First-principles data

PBE+D3(BJ) run on InAuP2O6 [C2] finished: volume per atom = 13 Å³ per atom
r2SCAN+rVV10 run on Sb2Te3 [R-3m], at a pressure of 1.5 GPa finished: volume per atom = 32 Å³ per atom; vs observed: Sb2Te3 (R-3m) at ambient pressure: volume 31.24 Å³/atom (diffraction)